First-principles data

Crystal; Symmetry; Case; Method; Remark; top zone-centre optical mode [cm⁻¹]; observed
rock salt titanium carbide; -; +0.75% [001] uniaxial strain; HSE03; without LO-TO splitting; 534; -
Ca2ZnNi2 intermetallic; Immm; -0.8% biaxial strain parallel to (100); SevenNet-l3i5 (machine-learned potential); without LO-TO splitting; 213; -
Ti3Cu4 intermetallic; I4/mmm; +2% biaxial strain parallel to (001); DFT (r2SCAN); without LO-TO splitting; 315; -
thallium gallium aluminum arsenide TlGaAl3As5; Imm2; -; DFT (r2SCAN); without LO-TO splitting; 380; -
montroydite (mercuric oxide); -; +2% biaxial strain parallel to (001); DFT (LDA); without LO-TO splitting; 588; -
PtSBr2; P21/m; under biaxial strain of +2% in the (100) plane, other dimensions fixed; r2SCAN+rVV10; without LO-TO splitting; 386; -
silver dicyanamide; Pnma; +1% biaxial strain parallel to (001); DFT-PBEsol; without LO-TO splitting; 2336; -
SiGe; Fmmm; -; PET-OMAD-S (machine-learned potential); without LO-TO splitting; 482; Si0.5Ge0.5 (diamond-type random alloy, Fd-3m): highest zone-centre phonon 490 cm⁻¹ (film, 300 K, Raman scattering)
CaBeSbH; P3m1; -; AM05; without LO-TO splitting; 1482; -
Sn2AsS; R-3m; -3.6% uniaxial strain along [11-20]; DFT (LDA); without LO-TO splitting; 167; -
WZnAl2 intermetallic; I4/mmm; -; MACE-MPA-0 (machine-learned potential); without LO-TO splitting; 290; -
Hg3Zn2Se2Te3; Imm2; -; Stillinger-Weber (force field); without LO-TO splitting; 307; -
cadmium zinc telluride CdZn4Te5; P3m1; +2% biaxial strain parallel to (0001); DFT-PBEsol; without LO-TO splitting; 195; -
TaNi2Si2; I4/mmm; -; PET-OMat-S (machine-learned potential); without LO-TO splitting; 544; -
ZrCu2Ga; Fm-3m; -2.25% uniaxial strain along [111], other dimensions held; hybrid DFT (HSE06); without LO-TO splitting; 228; -
barium strontium magnesium telluride BaSrMgTe3; Cmcm; cell parameters taken from BaCaMgTe3; DFT (r2SCAN); without LO-TO splitting; 277; -
strontium manganese oxide Sr2MnO3; Immm; cell parameters taken from Sr2CuO3; PET-OMat-S (machine-learned potential); without LO-TO splitting; 521; -
In2SeS; R3m; on the lattice of Y2SeS; MACE-MPA-0 (machine-learned potential); without LO-TO splitting; 176; -
rubidium calcium magnesium antimonide Rb2CaMgSb2; P-4m2; -; r2SCAN+D3(BJ); without LO-TO splitting; 225; -
calcium indium oxide Ca3In2O6; I4/mmm; under an applied pressure of 6 GPa; DFT-PBEsol; without LO-TO splitting; 719; -
calcium zinc oxide Ca3ZnO4; Pm; -; rigid-ion Morse (force field); without LO-TO splitting; 600; -
L12 Ni3Co; -; -; PET-OMat-S (machine-learned potential); without LO-TO splitting; 275; -
MoCuAl4 intermetallic; P4/mmm; -; MACE-MPA-0 (machine-learned potential); "doubtful: it relaxed to a cell whose proportions differ from the given one's by over 8%; without LO-TO splitting"; 283; -
GeBi4Te7; P-3m1; -1.6% [11-20] uniaxial strain; r2SCAN+rVV10; without LO-TO splitting; 154; -